compound, symmetry, system, functional, remark, result, experiment
Au1 Ni1 Sn2, P-31m, -, MACE-MPA-0 (machine-learned potential), -, VRH shear modulus G 28.98 GPa; VRH Young's modulus 78.19 GPa; single-crystal elastic constant C11 117.4 GPa; single-crystal elastic constant C12 77.97 GPa; single-crystal elastic constant C13 54.70 GPa; single-crystal elastic constant C33 170.8 GPa, -
CsCl-type RuGa, -, -, SevenNet-l3i5 (machine-learned potential), -, VRH shear modulus G 34.27 GPa; VRH Young's modulus 97.26 GPa; single-crystal elastic constant C11 265.9 GPa; single-crystal elastic constant C12 167.1 GPa; single-crystal elastic constant C44 26.72 GPa; isotropic Poisson ratio (VRH) 0.419, -
Ge1 Hf1 Si3 Ti3, Pm, -, PET-OMAD-S (machine-learned potential), -, "VRH shear modulus G 86.92 GPa; VRH Young's modulus 216.3 GPa; isotropic Poisson ratio (VRH) 0.244; longitudinal sound velocity v_l (polycrystalline) 6.304 km s⁻¹; speed of sound (shear waves, polycrystal) 3.666 km s⁻¹; Debye temperature from elastic constants 487.0 K", -
Al1 Ga2 In1 O6, Cm, -, SevenNet-l3i5 (machine-learned potential), -, "VRH shear modulus G 43.19 GPa; VRH Young's modulus 117.4 GPa; isotropic Poisson ratio (VRH) 0.359; longitudinal sound velocity v_l (polycrystalline) 6.030 km s⁻¹; speed of sound (shear waves, polycrystal) 2.825 km s⁻¹; Debye temperature from elastic constants 418.5 K", -
In2GaN3, Cm, -, MACE-MPA-0 (machine-learned potential), -, "VRH shear modulus G 61.70 GPa; VRH Young's modulus 158.7 GPa; isotropic Poisson ratio (VRH) 0.286; estimated Vickers hardness (empirical correlation) 9.316 GPa; longitudinal sound velocity v_l (polycrystalline) 5.629 km s⁻¹; speed of sound (shear waves, polycrystal) 3.082 km s⁻¹", -
Cs3AgO, P63/mmc, -, GGA-PBEsol, -, VRH shear modulus G 3.98 GPa; VRH Young's modulus 10.24 GPa; single-crystal elastic constant C11 15.14 GPa; single-crystal elastic constant C12 4.40 GPa; single-crystal elastic constant C13 1.73 GPa, -
GaSb (gallium antimonide), -, at 4 GPa, PET-OMat-S+D3(BJ) (machine-learned potential), -, VRH shear modulus G 29.87 GPa; VRH Young's modulus 78.08 GPa; single-crystal elastic constant C11 93.34 GPa; single-crystal elastic constant C12 54.34 GPa; single-crystal elastic constant C44 39.77 GPa, "GaSb (F-43m) at ambient pressure: shear modulus = 34.2 GPa (isotropic average of measured elastic constants), C11 = 88.39 GPa (single crystal, 298 K), C12 = 40.33 GPa (single crystal, 293 K, ultrasonic), C44 = 44.8 GPa (302 K, ultrasonic pulse-echo); GaSb (zincblende, F-43m) at ambient pressure: Young's modulus = 88 GPa (isotropic polycrystal average)"
Bi1 In1 N8 Sc6, C2/m, -, SevenNet-0 (machine-learned potential), -, "VRH shear modulus G 101.6 GPa; VRH Young's modulus 261.7 GPa; isotropic Poisson ratio (VRH) 0.288; longitudinal sound velocity v_l (polycrystalline) 7.534 km s⁻¹; speed of sound (shear waves, polycrystal) 4.109 km s⁻¹; Debye temperature from elastic constants 593.1 K", -
In4 S2 Se1 Te1, P3m1, -, LDA, -, VRH shear modulus G 15.91 GPa; VRH Young's modulus 40.70 GPa; single-crystal elastic constant C11 69.62 GPa; single-crystal elastic constant C12 25.61 GPa; single-crystal elastic constant C13 16.86 GPa; single-crystal elastic constant C33 36.08 GPa, -
Be1 Cd3 S2 Se2, Cmm2, -, GGA-PBEsol, -, "VRH shear modulus G 22.34 GPa; VRH Young's modulus 59.94 GPa; isotropic Poisson ratio (VRH) 0.341; longitudinal sound velocity v_l (polycrystalline) 4.275 km s⁻¹; speed of sound (shear waves, polycrystal) 2.098 km s⁻¹", -
C1 Mo1 Si1 W1, P3m1, -, PET-MAD-S 1.6 (machine-learned potential), -, VRH shear modulus G 141.6 GPa; VRH Young's modulus 359.8 GPa; single-crystal elastic constant C11 416.4 GPa; single-crystal elastic constant C12 135.1 GPa; single-crystal elastic constant C13 211.1 GPa; single-crystal elastic constant C33 407.9 GPa, -
Ni4GeSi3, Pm, -, PET-OMat-S (machine-learned potential), -, VRH shear modulus G 58.06 GPa; VRH Young's modulus 154.9 GPa, -
wurtzite gallium phosphide, P63mc, -, GGA-PBE, -, VRH shear modulus G 50.17 GPa; VRH Young's modulus 123.5 GPa; single-crystal elastic constant C11 149.5 GPa; single-crystal elastic constant C12 46.74 GPa; single-crystal elastic constant C13 30.47 GPa, "GaP (F-43m): shear modulus = 56 GPa (polycrystal, 298 K), Young's modulus = 140 GPa"
Sn2GeSeTe2, P-3m1, -, PET-OMAD-S (machine-learned potential), -, VRH shear modulus G 24.32 GPa; VRH Young's modulus 62.28 GPa; single-crystal elastic constant C11 77.96 GPa; single-crystal elastic constant C12 21.27 GPa; single-crystal elastic constant C13 40.53 GPa; single-crystal elastic constant C33 65.61 GPa, -
Al2 As1 Sb1, P-4m2, -, GGA-PBE, -, VRH shear modulus G 33.84 GPa; VRH Young's modulus 84.76 GPa; single-crystal elastic constant C11 108.6 GPa; single-crystal elastic constant C12 21.61 GPa; single-crystal elastic constant C13 41.28 GPa, -
rock-salt aluminum nitride, -, -, PET-OMat-S (machine-learned potential), -, "VRH shear modulus G 187.5 GPa; VRH Young's modulus 441.3 GPa; relative energy vs. the wurtzite polymorph 178.0 meV atom⁻¹; isotropic Poisson ratio (VRH) 0.177; longitudinal sound velocity v_l (polycrystalline) 10.87 km s⁻¹; speed of sound (shear waves, polycrystal) 6.811 km s⁻¹", "AlN (P63mc): shear modulus = 130 GPa, Poisson's ratio = 0.237 (ceramic, sintered, 4-6 um grains, 1-2% voids), longitudinal speed of sound = 10500 m/s, or 10.5 km/s (ceramic); AlN (hexagonal, P63mc): Young's modulus = 345 GPa; AlN (wurtzite, P63mc): transverse speed of sound = 6333 m/s"
L12 TiPt3, Pm-3m, -, SevenNet-l3i5 (machine-learned potential), -, VRH shear modulus G 72.30 GPa; VRH Young's modulus 196.8 GPa; single-crystal elastic constant C11 316.7 GPa; single-crystal elastic constant C12 196.0 GPa; single-crystal elastic constant C44 81.57 GPa; isotropic Poisson ratio (VRH) 0.361, -
Fe1 O3 V1, R3, -, PET-OMat-S (machine-learned potential), -, VRH shear modulus G 67.51 GPa; VRH Young's modulus 180.2 GPa; single-crystal elastic constant C11 284.2 GPa; single-crystal elastic constant C12 153.7 GPa; single-crystal elastic constant C13 127.9 GPa; single-crystal elastic constant C33 252.9 GPa, -
Ag1 Cu7 O4, R-3m, -, MACE-MPA-0 (machine-learned potential), doubtful: it relaxed to a cell whose proportions differ from the given one's by over 8%, VRH shear modulus G 8.07 GPa; VRH Young's modulus 23.55 GPa; single-crystal elastic constant C11 102.2 GPa; single-crystal elastic constant C12 83.74 GPa; single-crystal elastic constant C13 97.42 GPa; single-crystal elastic constant C33 125.5 GPa, -
In2 N5 Sc3, I4/mmm, -, GGA-PBE, -, VRH shear modulus G 119.3 GPa; VRH Young's modulus 293.4 GPa; single-crystal elastic constant C11 363.5 GPa; single-crystal elastic constant C12 66.52 GPa; single-crystal elastic constant C13 119.6 GPa, -
zinc-blende SiGe, F-43m, -, GFN1-xTB (tight binding), -, VRH shear modulus G 38.97 GPa; VRH Young's modulus 99.92 GPa; single-crystal elastic constant C11 114.3 GPa; single-crystal elastic constant C12 57.40 GPa; single-crystal elastic constant C44 48.13 GPa; isotropic Poisson ratio (VRH) 0.282, -
MgMnTe2, P-4m2, -, GGA-PBE, -, "VRH shear modulus G 11.75 GPa; VRH Young's modulus 31.78 GPa; maximum site-projected spin moment 4.167 μB; isotropic Poisson ratio (VRH) 0.352; longitudinal sound velocity v_l (polycrystalline) 3.478 km s⁻¹; speed of sound (shear waves, polycrystal) 1.663 km s⁻¹", -
B3P2As, Imm2, -, PET-OMat-S+D3(BJ) (machine-learned potential), -, "VRH shear modulus G 141.4 GPa; VRH Young's modulus 322.5 GPa; isotropic Poisson ratio (VRH) 0.140; estimated Vickers hardness (empirical correlation) 21.35 GPa; longitudinal sound velocity v_l (polycrystalline) 9.341 km s⁻¹; speed of sound (shear waves, polycrystal) 6.041 km s⁻¹", -
In1 O4 V2, Fd-3m, -, SevenNet-l3i5 (machine-learned potential), not the ground state, VRH shear modulus G 22.30 GPa; VRH Young's modulus 63.66 GPa; single-crystal elastic constant C11 163.6 GPa; single-crystal elastic constant C12 136.8 GPa; single-crystal elastic constant C44 31.39 GPa; isotropic Poisson ratio (VRH) 0.427, -
Pt1 Si2 Zr1, Pmc21, -, PET-OMAD-S (machine-learned potential), -, "VRH shear modulus G 59.42 GPa; VRH Young's modulus 156.9 GPa; isotropic Poisson ratio (VRH) 0.320; longitudinal sound velocity v_l (polycrystalline) 5.067 km s⁻¹; speed of sound (shear waves, polycrystal) 2.604 km s⁻¹; Debye temperature from elastic constants 343.0 K", -
MgVO2S, P4/mmm, -, MACE-MPA-0 (machine-learned potential), -, VRH shear modulus G 36.04 GPa; VRH Young's modulus 95.07 GPa; single-crystal elastic constant C11 342.6 GPa; single-crystal elastic constant C12 98.77 GPa; single-crystal elastic constant C13 21.92 GPa; single-crystal elastic constant C33 68.38 GPa, -
SnO2, Pbcn, on the lattice of PbO2, PET-OMat-S (machine-learned potential), -, "VRH shear modulus G 57.81 GPa; VRH Young's modulus 133.6 GPa; isotropic Poisson ratio (VRH) 0.155; longitudinal sound velocity v_l (polycrystalline) 4.944 km s⁻¹; speed of sound (shear waves, polycrystal) 3.159 km s⁻¹; Debye temperature from elastic constants 424.8 K", "unstrained SnO2 (P42/mnm): Young's modulus = 263 GPa (298 K), Poisson's ratio = 0.291 (polycrystal, 293 K), longitudinal speed of sound = 6.91 km/s (polycrystal, ultrasonic), transverse speed of sound = 3.809 km/s (single crystal, Voigt-Reuss-Hill average of ultrasonic elastic constants), Debye temperature = 570 K; unstrained SnO2 (rutile, P42/mnm): shear modulus = 101.8 GPa"
Ag1 Al3 Ni1, P3m1, -, SevenNet-l3i5 (machine-learned potential), -, VRH shear modulus G 38.14 GPa; VRH Young's modulus 102.9 GPa; single-crystal elastic constant C11 176.8 GPa; single-crystal elastic constant C12 95.37 GPa; single-crystal elastic constant C13 82.21 GPa; single-crystal elastic constant C33 157.1 GPa, -
Ga1 In5 P5 Sb1, P3m1, on the lattice of In5GaAs5Sb, PET-MAD-S 1.6 (machine-learned potential), -, VRH shear modulus G 28.63 GPa; VRH Young's modulus 70.04 GPa; single-crystal elastic constant C11 79.67 GPa; single-crystal elastic constant C12 24.59 GPa; single-crystal elastic constant C13 18.03 GPa; single-crystal elastic constant C33 99.96 GPa, -
Cd1 Mg3 Se6 Zn2, P3m1, -, PET-OMat-S (machine-learned potential), -, VRH shear modulus G 18.14 GPa; VRH Young's modulus 48.25 GPa; single-crystal elastic constant C11 72.66 GPa; single-crystal elastic constant C12 37.04 GPa; single-crystal elastic constant C13 30.58 GPa; single-crystal elastic constant C33 83.63 GPa, -
GaN (gallium nitride), -, -, PET-OMAD-S (machine-learned potential), -, VRH shear modulus G 102.4 GPa; VRH Young's modulus 258.8 GPa; single-crystal elastic constant C11 333.5 GPa; single-crystal elastic constant C12 130.2 GPa; single-crystal elastic constant C13 86.33 GPa; single-crystal elastic constant C33 366.8 GPa, "shear modulus = 123 GPa (isotropic average of measured elastic constants), Young's modulus = 305 GPa (hexagonal, Voigt average of measured single-crystal stiffnesses), C11 = 390 GPa (single crystal, 300 K), C12 = 145 GPa (wurtzite, single crystal, bulk), C13 = 106 GPa (wurtzite, single crystal, bulk), C33 = 390 GPa (wurtzite, 298 K)"
Hf2 Mg1 Nb1, Pmm2, -, SevenNet-0 (machine-learned potential), -, VRH shear modulus G 17.72 GPa; VRH Young's modulus 49.92 GPa, -